Calculations on monoclinic LaAsS2 [Cm, monoclinic] with r2SCAN yield a formation energy of -1.5 eV per atom.

With r2SCAN, we obtain for tetragonal intermetallic Pt2Al [I4/mmm, tetragonal] a density of states within about 0.2 eV of the Fermi level of 0.341 states/eV per atom, a mean Fermi velocity of 9.029 10⁵ m/s, a Drude plasma energy (mean over directions) of 7.642 eV, a Drude plasma energy (in the basal plane) of 7.553 eV, a Drude plasma energy (along c) of 7.818 eV and a resistivity times mean free path, ρλ (mean over directions) of 8.871 10⁻¹⁶ Ω m².

With PET-OMat-S (machine-learned potential), we obtain for monoclinic CGeSi4 [Cm, monoclinic] a volume of 17 Å³ per atom.

With OFR2, we obtain for δ-TiCu (remark: doubtful: the cells may be in different spin or electronic states, so their differences needn't come from the stated change) a density of states within about 0.4 eV of the Fermi level of 1.169 states/eV per atom.

Calculations on AgCu5 [P4/mmm] with PBEsol yield a density of states within about 0.2 eV of the Fermi level of 0.297 states/eV per atom, a shear modulus (Hill average) of 49.54 GPa, a Young's modulus (Hill average) of 134.4 GPa, an elastic constant C11 of 233.5 GPa, an elastic constant C12 of 95.83 GPa and an elastic constant C13 of 144.2 GPa.

Calculations on tetragonal BeCuAgGeS4 [I-4, tetragonal] with HSE06 (remark: doubtful) yield an electron effective mass of 0.28 electron masses.

Calculations on monoclinic Ga3PAsSb [Cm, monoclinic] with optPBE-vdW yield a calculated band gap of 0.0 eV.

With MGGAC, we obtain for trigonal indium gallium aluminum antimonide (InGa2AlSb4) [P3m1, trigonal] a calculated band gap of 0.9 eV.

With PBEsol, we obtain for Zn2InAl3O8 [R-3m] a long-wavelength refractive index (mean over directions) of 1.953 and a birefringence (extraordinary less ordinary index) of 0.085.

With vdW-DF3-opt2, we obtain for tetragonal intermetallic Ti4NiCu [P4/mmm, tetragonal] a volume of 15 Å³ per atom.

Calculations on monoclinic intermetallic TiRhAg [C2/c, monoclinic] with r2SCAN yield a volume of 15 Å³ per atom.

With rMS-RPBEl, we obtain for 1T-SiTe2 (at the lattice parameters of AsTe2) (remark: doubtful) a mean Fermi velocity of 7.847 10⁵ m/s.

Calculations on monoclinic intermetallic Mg6NbV2Pb3 [C2/m, monoclinic] with PBEsol yield a magnetic moment of 0.4 μB per atom.

With HSE06, we obtain for CuBS2 [I-42d] (+3% uniaxial strain along [001]) a calculated band gap of 3.0 eV. Experiment gives CuBS2 (I-42d) an optical gap of 3.61 eV (at an unstated temperature, by diffuse reflectance, on a powder).

Calculations on monoclinic HgSbP [Cm, monoclinic] with rVV10 (remark: doubtful: it relaxed to a cell whose proportions differ from the given one's by over 8%; without LO-TO splitting) yield a highest zone-center phonon of 326 cm⁻¹.

With TM, we obtain for ScTaP2 [R-3m] a volume of 17 Å³ per atom.